{"formula": "hexagonal NiFe", "sg": "P-6m2, #187", "xc": "r2SCAN+rVV10", "calculated energy gap [eV]": 0.0}
{"formula": "tetragonal PbSi4Ge5", "sg": "I-4m2, #119", "case": "+2% (001) biaxial strain", "xc": "DFT (PBE)", "calculated energy gap [eV]": 0.0}
{"formula": "MgHgS10", "sg": "C2/m", "xc": "hybrid DFT (HSE06)", "calculated energy gap [eV]": 0.8}
{"formula": "GaP", "sg": "R-3m", "measured": "GaP (F-43m): band gap 2.26 eV (approximate)", "xc": "GW (G0W0 from PBE)", "calculated energy gap [eV]": 1.3}
{"formula": "hexagonal ordered Mo0.5W0.5Se2", "sg": "P-6m2, #187", "measured": "Mo0.5W0.5Se2 (monolayer, P63/mmc): optical gap 1.63 eV (monolayer, 12 K, photoluminescence)", "xc": "DFT (PBE)", "calculated energy gap [eV]": 0.9}
{"formula": "Rb2CaH2Cl2", "sg": "P4/mmm", "xc": "r2SCAN+D3(BJ)", "calculated energy gap [eV]": 4.2}
{"formula": "zinc-blende mercury telluride", "case": "uniaxial [110] strain of -0.8%", "measured": "unstrained HgTe (zincblende, F-43m): band gap 0.0 eV (298 K, zero-gap, direct)", "xc": "DFT (LDA)", "calculated energy gap [eV]": 0.0}
{"formula": "Ga3PAs2", "sg": "P3m1", "case": "at 6 GPa", "xc": "HSE06@PBE", "calculated energy gap [eV]": 1.5}
{"formula": "NiClI", "case": "two-dimensional structure, biaxial in-plane strain ε = +2.4%", "xc": "DFT (PBE)", "remark": "doubtful", "calculated energy gap [eV]": 0.3}
{"formula": "orthorhombic CsLaAl2Ge2", "sg": "Pmm2, #25", "xc": "DFT (PBE)", "calculated energy gap [eV]": 0.0}
{"formula": "monoclinic W3Hf2Si10", "sg": "C2/m, #12", "case": "lattice parameters set to W3Mo2Si10 values", "xc": "revTPSS", "calculated energy gap [eV]": 0.0}
{"formula": "wurtzite aluminum nitride", "measured": "band gap 6.3 eV (hexagonal)", "xc": "GW (G0W0 from PBE)", "calculated energy gap [eV]": 5.6}